TeSeO4 (Pmm2) by B1WC => calculated E$_{gap}$ 2.59 eV
orthorhombic Mn$_{5}$FeC$_{2}$ (Pmn2$_{1}$, orthorhombic) by r2SCAN => cell parameter a 6.581 Å, unit-cell edge length b 4.910 Å, c lattice constant 4.402 Å, crystallographic density D$_{x}$ 8.278 g/cc, nearest-neighbor distance averaged over all atoms 1.957 Å, shortest center-to-vertex distance in the C coordination polyhedron 1.932 Å
cubic Ni$_{2}$CoSn (F$\bar{4}$3m, cubic) by HSE06 => largest on-site spin moment 1.948 Bohr magnetons
monoclinic SnMnS$_{3}$ (P2$_{1}$/m, monoclinic) by PET-OMat-S (machine-learned potential) => lowest Γ-point phonon frequency excluding acoustic modes (imaginary reported as negative) 52.19 cm-1
MoCo4Ga3 (P4/mmm) by HSE06 => calculated E$_{gap}$ 0.00 eV
orthorhombic MnB (Cmcm, orthorhombic) by HSE06 => density of electronic states g(E) within roughly 0.2 eV on either side of the Fermi level 0.265 states/eV per atom, spin polarization around the Fermi energy 1.13 %, largest on-site spin moment 2.627 Bohr magnetons
HgAlInSe2Te2 (C2) by HSE06 => average distance from the In site to its 4 nearest neighbors 2.705 Å
KNi2S2 (I4/mmm) by PBEsol+SOC => density of electronic states g(E) within roughly 0.2 eV on either side of the Fermi level 1.151 states/eV per atom
trigonal Zn$_{4}$Hg$_{2}$S$_{5}$Se (P3m1, trigonal) by PBEsol => volume 21.7 Å³ per atom
monoclinic Co$_{2}$AgNi$_{5}$ (P2, monoclinic), (001) biaxial strain, ε$_{∥}$ = +1.5%, ε$_{⊥}$ = 0 by r2SCAN => density of electronic states g(E) within roughly 0.2 eV on either side of the Fermi level 0.974 states/eV per atom, spin polarization around the Fermi energy -71.22 %, largest on-site spin moment 2.027 Bohr magnetons, strain energy E$_{s}$ 6.623 meV/atom, average in-plane stress (tensile positive) 6.285 GPa
pseudowollastonite-type SrSiO$_{3}$, -1.2% strain applied along the [010] axis by PBEsol (remark: doubtful) => directionally averaged hole effective mass (harmonic mean) 3.667 m_e
triclinic PdO$_{2}$F$_{5}$ (P1, triclinic), +1.2% strain applied along the [001] axis by r2SCAN+D3(BJ) => density of electronic states g(E) within roughly 0.2 eV on either side of the Fermi level 0.691 states/eV per atom, strain energy E$_{s}$ 0.181 meV/atom, uniaxial normal stress (compression negative) 0.363 GPa
orthorhombic TiCu$_{2}$ (Cmcm, orthorhombic) by rVV10 => density of electronic states g(E) within roughly 0.2 eV on either side of the Fermi level 0.869 states/eV per atom, spin polarization around the Fermi energy 13.12 %, largest on-site spin moment 0.512 Bohr magnetons
orthorhombic HfSTe (Aem2, orthorhombic) by r2SCAN+D3(BJ) => longest Hf bond length in the first coordination shell 2.538 Å
tetragonal NbV$_{2}$O$_{6}$ (P4$_{2}$/mnm, tetragonal) by r2SCAN => net spin moment 0.33 μ_B/atom
SrP3 (C2/m), at 1 GPa by r2SCAN => cell parameter a 9.158 Å, unit-cell edge length b 7.296 Å, c lattice constant 5.697 Å, crystallographic density D$_{x}$ 3.431 g/cc, nearest-neighbor distance averaged over all atoms 2.393 Å, shortest center-to-vertex distance in the Sr coordination polyhedron 3.025 Å; vs lab value: SrP3 (C2/m): a = 9.199 Å (quoted crystal data, on the paper's own axes)
HgZn2Cd2STe4 (P1) by SevenNet-0 (machine-learned potential) => formation energy -0.44 eV atom⁻¹
tetragonal La$_{2}$NiSnO$_{6}$ (P4/mmm, tetragonal), at 6 GPa by LDA => density of electronic states g(E) within roughly 0.2 eV on either side of the Fermi level 0.150 states/eV per atom, spin polarization around the Fermi energy 2.49 %, largest on-site spin moment 0.450 Bohr magnetons
ilmenite-type ZnSiO3 (R-3), +2.4% uniaxial strain along [0001] by rigid-ion Morse (force field) => volume 9.2 Å³ per atom; vs lab value: unstrained ZnSiO3 (C2/c): volume = 11.05 Å³/atom (diffraction)
rhombohedral PtCo$_{2}$Ni$_{2}$Al$_{5}$ (R3m, rhombohedral) by PBEsol => volume 12.1 Å³ per atom
Mg2Zn3SSe4 (R3m), +3% biaxial strain in the (10-10) plane by OFR2 => calculated direct band gap 1.445 eV
α-TiPt, -1% (100) biaxial strain by PBEsol => volume 14.9 Å³ per atom; vs lab value: unstrained TiPt (Pm-3m): volume = 16.26 Å³/atom (diffraction)
Hg4Zn4Se7Te (P3m1) by Stillinger-Weber (force field) => lowest Γ-point phonon frequency excluding acoustic modes (imaginary reported as negative) 17.73 cm-1
TiCuB (R-3m) by PET-OMat-S (machine-learned potential) => Voigt–Reuss–Hill shear modulus 75.25 GPa, Young's modulus E in the Hill approximation 192.9 GPa, structural energy difference relative to the P$\bar{3}$m1 form 4.55 meV/atom, Poisson's ratio ν$_{H}$ in the Hill approximation 0.282, isotropic aggregate V$_{P}$ 6.555 km/s, polycrystalline shear wave velocity 3.613 km/s
triclinic Fe$_{4}$As$_{5}$O$_{13}$ (P$\bar{1}$, triclinic) by HISS (remark: not the ground state) => calculated E$_{gap}$ 2.87 eV
C28F14S2 (P-1) by vdW-DF3-opt1 (remark: doubtful: it includes the strain energy of another functional's geometry) => formation energy -0.50 eV atom⁻¹
monoclinic Ag$_{2}$CaCl$_{4}$ (C2/m, monoclinic), in the unit cell of Ag$_{2}$CaBr$_{4}$ by PET-OMAD-S (machine-learned potential) => bulk elastic modulus 11 GPa
orthorhombic In$_{4}$AlP$_{4}$Sb (Imm2, orthorhombic) by HSEsol => calculated E$_{gap}$ 0.92 eV
cubic Mn$_{6}$PtPd (Fm$\bar{3}$m, cubic) by PBEsol => volume 11.5 Å³ per atom
cubic Sn$_{3}$Ga (Pm$\bar{3}$m, cubic), in the unit cell of Cu$_{3}$Ga by r2SCAN => Poisson's ratio ν$_{H}$ in the Hill approximation 0.460
PbTe (P63/mmc) by r2SCAN+rVV10 => calculated E$_{gap}$ 0.35 eV; vs lab value: PbTe (face-centred cubic): band gap = 0.29 eV
BeTe (F-43m), -2.4% uniaxial strain along [110] by WC => directionally averaged hole effective mass (harmonic mean) 0.277 m_e